Calculated properties

Task: estimate the DFT (r2SCAN) result for Ti8FeRuPd2 in I4/mmm.
Answer: enthalpy of formation -0.39 eV per atom

Task: estimate the DFT (PBEsol) result for Sc2O3 in P6_3/mmc.
Answer: enthalpy of formation -3.54 eV per atom
As measured, Sc2O3 (C-type (bcc), Ia-3) has a formation enthalpy of -1909 kJ/mol, or -3.957 eV/atom (298.15 K).

Task: estimate the vdW-DF result for Rh2In2Sn in P-3m1.
Answer: enthalpy of formation -0.26 eV per atom

Task: estimate the optB86b-vdW result for Ti2WAl3 in Cmmm.
Answer: enthalpy of formation -0.29 eV per atom

Task: estimate the PET-OMat-S (machine-learned potential) result for Ba2Zn3Sn in Pmm2.
Answer: enthalpy of formation -0.34 eV per atom

Task: estimate the optB88-vdW result for TiCr2Mn in F-43m.
Answer: enthalpy of formation -0.10 eV per atom

Task: estimate the r2SCAN+D3(BJ) result for ZrAl in P4/mmm.
Answer: enthalpy of formation -0.50 eV per atom
Experiment gives ZrAl (Cmcm) a formation enthalpy of -106 kJ/mol (Knudsen effusion).

Q: What does hybrid DFT (HSE06) give for Mg3ZnNi2In3 in P-62m?
A: The enthalpy of formation is -0.11 eV per atom.

Task: estimate the AM05+SOC result for MgTi2C in P63/mmc (remark: doubtful: it includes the strain energy of another functional's geometry).
Answer: enthalpy of formation -0.48 eV per atom

Task: estimate the r2SCAN+rVV10 result for AgH4WNS4 in I-4 (remark: doubtful: it includes the strain energy of another functional's geometry).
Answer: enthalpy of formation -0.48 eV per atom

Q: What does r2SCAN+SOC give for ZrSi3CGe3 in R3m?
A: The enthalpy of formation is -0.02 eV per atom.

Task: estimate the DFT (LDA) result for ordered Mg0.4Hg0.6S0.8Se0.2 in R3m.
Answer: enthalpy of formation -0.70 eV per atom

Q: What does hybrid DFT (HSE06) give for ordered In0.25Ga0.25Al0.5Sb in I-4?
A: The enthalpy of formation is -0.26 eV per atom.

Task: estimate the optPBE-vdW result for BaLa2Cd in P4mm.
Answer: enthalpy of formation -0.14 eV per atom

Q: What does BEEF-vdW give for BaTiMnSb2O in Pmmm (remark: doubtful: it includes the strain energy of another functional's geometry)?
A: The enthalpy of formation is -1.11 eV per atom.

Task: estimate the DFT (PBEsol) result for K2Mg2PSb in P4mm.
Answer: enthalpy of formation -0.60 eV per atom